DFT results

compound & space group & case & functional & calculated band gap [eV] & experimental value \\
\hline
wurtzite AlN & P63mc & (11-20) surface, 11.0 Å film & HSE06 & 4.18 & bulk AlN (adamantine, P63mc): band gap 6.2 eV (300 K) \\
LiSbTe₂ (100) surface & P4̄2₁m & 14.6 Å slab & r2SCAN & 0.65 & - \\
alpha-PbO2-type germanium dioxide (010) surface & Pbcn & 8.1 Å slab & PBE0@PBE & 3.60 & bulk GeO2 (amorphous): optical gap 5.63 eV \\
WC-type tantalum arsenide & - & - & PBEsol & 0.00 & - \\
Cs2SnBr3I3 & Fmm2 & - & HSE06 & 1.38 & Cs2SnBr3I3 (cubic, Fm-3m): band gap 1.43 eV \\
ordered InSe₀.₅S₀.₅ & R3m & 2D form, N = 3 layers & PBE0@PBE & 2.14 & - \\
NaNbS₂ (101̄0) surface & P6₃/mmc & 14.8 Å slab & PBE & 0.00 & - \\
Mo₃Te₅Se & - & 2D form & PBEsol & 1.27 & - \\
platinum disulfide & P3̄m1 & 2D form, thickness 1 layer & LDA & 1.72 & PtS2 (1T layered, P-3m1): band gap 1.03 eV (few layers, film, 3.8 nm, 77 K, STS) \\
germanium monohydride & P3̄m1 & 2D form, thickness 1 layer & PBE0@PBE & 2.72 & - \\
hafnium monosilicide (112̄0) surface & P6₃/mmc & 13.1 Å slab & PBEsol & 0.00 & - \\
SrPbHfTiO₆ & Pmmm & - & PBE0 & 4.31 & - \\
reidite (zirconium silicate) & I4₁/a & - & HSE06 & 5.95 & ZrSiO4 (I41/amd): band gap 7.1 eV (estimate from synchrotron-excited luminescence spectra) \\
Cs2AgGaF6 & Fm-3m & - & PBE0@PBE & 5.55 & - \\
Hf₃CN₂ (110) surface & I4/mmm & 4.6 Å slab & rev-vdW-DF2 & 0.00 & - \\
ordered Sb₂S₁.₅Te₁.₅ & Cm & 2D form, thickness 1 layer & HSE06@PBE & 1.23 & - \\